formula; space group; system; theory; remark; result; experimental value
Cd₄HgSSe₄; Imm2, No. 44; (1 0 0) slab, 4.3 Å slab; HSE06; -; calculated smallest direct gap 2.458 eV; -
MgS2; Pa-3; (001) surface, 12.1 Å film; PBEsol+D3; -; calculated smallest direct gap 2.603 eV; -
AgF2; I4/mcm; -; HISS+SOC; -; calculated smallest direct gap 1.276 eV; AgF2 (alpha-AgF2, Pbca): band gap = 2.2 eV (ceramic, spectroscopic ellipsometry)
ordered AlP₀.₅As₀.₅; -; slab model of the (110) surface, ca. 8 Å thick; optB88-vdW; -; calculated smallest direct gap 1.642 eV; -
KAuO₂; Cmcm, No. 63; (1 0 0) slab, 8.7 Å slab; HSE06; -; calculated smallest direct gap 3.303 eV; -
anatase TiO2; I41/amd; (101) surface, 3.5 Å film; HSE06; -; calculated smallest direct gap 5.127 eV; bulk TiO2 (anatase, I41/amd): smallest direct gap = 3.5 eV
MgGa₂GeN₄; I4̄2m, No. 121; (1 0 0) slab, 6.9 Å slab; HSE12; -; calculated smallest direct gap 1.142 eV; -
RuSeTe; P2₁/c, No. 14; (0 1 0) slab, 12.3 Å slab; HSE06; -; calculated smallest direct gap 1.199 eV; -
Cd4ZnS4Se; Imm2; -; HSE03+SOC; -; calculated smallest direct gap 1.732 eV; -
monazite-type SrSeO₄; -; -; HSE06; -; calculated smallest direct gap 6.067 eV; -
Cs₂PdS₂; Immm, No. 71; (0 1 0) slab, 11.0 Å slab; HSE06; -; calculated smallest direct gap 1.780 eV; -
GaAl₃P₃As; -; slab model of the (112̄0) surface, thickness: approx. 10 Å, indexing: ordered cell, substitution: Sb for outermost As; HSE06; -; calculated smallest direct gap 2.353 eV; -
ordered GaTe₀.₅Se₀.₅; P6₃mc, No. 186; 2D sheet, 2 layers thick; evGW0@r²SCAN; -; calculated smallest direct gap 2.308 eV; GaTe0.5Se0.5 (alloy, monoclinic, C2/m): band gap = 1.8 eV (nanostructure, photoluminescence)
CaScCuSe₃; P2₁/m, No. 11; (0 1 0) slab, 7.7 Å slab; GGA-PBEsol; -; calculated smallest direct gap 1.352 eV; -
SrCa5Se6; C2/m; (010) surface, 18.9 Å film; HISS; -; calculated smallest direct gap 3.028 eV; -
HgSbAs; R3m, No. 160; (112̄0) slab, 5.8 Å slab; TM; doubtful: the gap is so narrow that the bands may be crossed or inverted; calculated smallest direct gap 0.070 eV; -
Cd₂ZnS₂Te; Imm2, No. 44; -; GGA-PBEsol; -; calculated smallest direct gap 0.476 eV; -
Cs₂AuH₅; I4mm, No. 107; (1 0 0) slab, 15.5 Å slab; WC; -; calculated smallest direct gap 1.531 eV; -
Ca₂MgWN₄; Pmn2₁, No. 31; -; SCAN; -; calculated smallest direct gap 3.064 eV; -
YbBr₂; Pnnm, No. 58; (0 1 0) slab, 10.1 Å slab; GGA-PBEsol; 4f levels left out; calculated smallest direct gap 4.430 eV; -
Ga₂BN₂P; Imm2, No. 44; -; HISS; -; calculated smallest direct gap 2.966 eV; -
PbClI; P4/nmm, No. 129; (1 0 0) slab, 11.8 Å slab; HSE06; -; calculated smallest direct gap 3.333 eV; -
Hf2N2Se; Immm; (100) surface, 7.1 Å film; HLE16; -; calculated smallest direct gap 1.493 eV; -
SnO; Pca2₁, No. 29; 2D sheet, 2 layers thick; HSE06; -; "calculated smallest direct gap 2.954 eV; hole mass (harmonic mean over directions) 2.016 m_e"; bulk SnO (P4/nmm): smallest direct gap = 2.5 eV
TiS₂; C2/m, No. 12; 2D sheet, 4 layers thick; HSE06+D3(BJ); -; calculated smallest direct gap 1.132 eV; -
CdZn4Se4Te; R3m; (11-20) surface, 6.1 Å film; HSE06; -; calculated smallest direct gap 2.625 eV; -
AsP; C2/m, No. 12; 2D sheet, 2 layers thick; rVV10; -; calculated smallest direct gap 0.955 eV; bulk AsP (alloy, Cmce): band gap = 0.23 eV (FTIR absorption)
RbLiTeCl₆; P312, No. 149; (112̄0) slab, 9.9 Å slab; HSE06; -; calculated smallest direct gap 3.125 eV; -
CaZnAs; C2/m, No. 12; -; HSE06; -; "calculated smallest direct gap 1.220 eV; hole mass (harmonic mean over directions) 0.585 m_e"; -
Ba₂Sn₃O₈; C2/m, No. 12; (1 1 0) slab, 11.4 Å slab; GGA-PBEsol; -; calculated smallest direct gap 2.115 eV; -
Sn₃Ge₂S₂Se₈; Cm, No. 8; 2D sheet, layer number N = 1; TASK; -; calculated smallest direct gap 1.067 eV; -
AgTl3Te2; P21/c; -; HSE06; -; calculated smallest direct gap 1.069 eV; -